Within r2SCAN+rVV10, rhombohedral Bi9Te [#160] is found to have a theoretical VBM–CBM gap of 0.0 eV. rhombohedral ZnAlPSe [#160] was studied in HSE06, where its theoretical VBM–CBM gap equals 2.9 eV. rhombohedral BiAlO3 [#161] was studied in r²SCAN, where its theoretical VBM–CBM gap equals 3.4 eV. Within HSE06, hexagonal HfAl4C4 [#186] is found to have a theoretical VBM–CBM gap of 0.6 eV. orthorhombic Ag2Bi4O6(CO3) [#42] was studied in HSE06, where its theoretical VBM–CBM gap equals 2.2 eV. CsNa3Ga4Sb16 [Pm] was studied in r2SCAN+rVV10, where its theoretical VBM–CBM gap equals 0.2 eV. Within HSE06, cubic Li6ScGaN4 [#199] is found to have a theoretical VBM–CBM gap of 3.7 eV. triclinic NaAlSn4Ge [#1] was studied in HSE06, where its theoretical VBM–CBM gap equals 0.9 eV. Within vdW-DF-cx, orthorhombic Mo3N2 [#70] is found to have a theoretical VBM–CBM gap of 0.0 eV. Within HSE06, trigonal LiLuPt3Be13 [#156] is found to have a theoretical VBM–CBM gap of 0.6 eV. triclinic La9Sc7O24 [#2] was studied in HSE06, where its theoretical VBM–CBM gap equals 5.6 eV. Within HSE06, cinnabar-type HgSe [#152] is found to have a theoretical VBM–CBM gap of 1.4 eV. In experiments on HgSe (F-43m), the band gap is 0.0 eV (zero-gap material). Within r²SCAN, tetragonal CaCo2Cu2 [#139] is found to have a theoretical VBM–CBM gap of 0.0 eV. monoclinic Ag3Cu8AuO6 [#12] was studied in r2SCAN+U, where its theoretical VBM–CBM gap equals 0.9 eV. LiScIrP [F-43m] was studied in r²SCAN, where its theoretical VBM–CBM gap equals 0.4 eV. monoclinic Ba16GeO17 [#11] was studied in HSE06, where its theoretical VBM–CBM gap equals 1.4 eV. Within r²SCAN, tetragonal Rh5AgIn4 [#83] is found to have a theoretical VBM–CBM gap of 0.0 eV. rhombohedral AsP [#160] was studied in HSE06, where its theoretical VBM–CBM gap equals 1.6 eV. Experiment gives AsP (alloy, Cmce) a band gap of 0.23 eV (FTIR absorption). Within HSE06, MgZn2As2 [P-3m1] is found to have a theoretical VBM–CBM gap of 0.7 eV. Within HSE06, triclinic Ca2(O2)F2 [#2] is found to have a theoretical VBM–CBM gap of 5.6 eV. Within HSE06, TlLaS2 [R-3m] is found to have a theoretical VBM–CBM gap of 2.6 eV. Within r²SCAN, rhombohedral MoTc6C [#148] is found to have a theoretical VBM–CBM gap of 0.0 eV. Within DD-r2SCANH with spin-orbit coupling, B4 MgSe is found to have a theoretical VBM–CBM gap of 4.5 eV. When MgSe (zincblende, F-43m) is measured, the band gap is 4.0 eV. Within G0W0 with spin-orbit coupling, cinnabar HgTe is found to have a theoretical VBM–CBM gap of 0.9 eV. As measured, HgTe (F-43m) has a band gap of 0 eV (a semimetal, at an unstated temperature).